First-principles data

hexagonal VP in P6̄m2 by DFT-PBEsol -> atomic volume 12.9 Å3/atom [measured: VP (P63/mmc): volume 13.62 Å³/atom (diffraction)]